Computed values

At the HSE06 level, BaRh2B2 (I4/mmm) shows a density of states N(E) averaged over approximately E_F ± 0.2 eV of 0.152 states/eV per atom. At the PBEsol level, NiAs-type chromium(II) telluride shows an E_f of 0.1 eV atom⁻¹. According to HSE06+D3, CO2 (Pnma) has a unit cell dimension b of 5.291 Å, a length of lattice vector c of 3.783 Å, a density of 1.590 g/cm3 and a mean nearest-neighbour distance of 1.162 Å. As measured, CO2 (solid, Pa-3) has a density of 1.56 g/cm³ (solid). At the r2SCAN+D3(BJ) level, C28H18N2O2 (P21/c) (external pressure of 4.5 GPa) shows a first-shell H bond distance (max.) of 1.081 Å and a ΔV/V of -15.74 %. At the MACE-MPA-0 (machine-learned potential) level, α-ditantalum carbide shows a cell volume per atom of 14 A^3/atom. Experimentally, it has a volume of 13.77 Å³/atom (293 K, diffraction). According to MS2, AuAlGeSe4 (I-4) (remark: doubtful) has a hole conductivity effective mass (directional harmonic mean) of 0.306 mₑ. According to PET-OMat-S (machine-learned potential), LaPtO4 (P-1) has a cell volume per atom of 15 A^3/atom. At the PBEsol level, Ti2CoPd2Si4 (P-3m1) shows a bulk modulus B_0 of 159 GPa.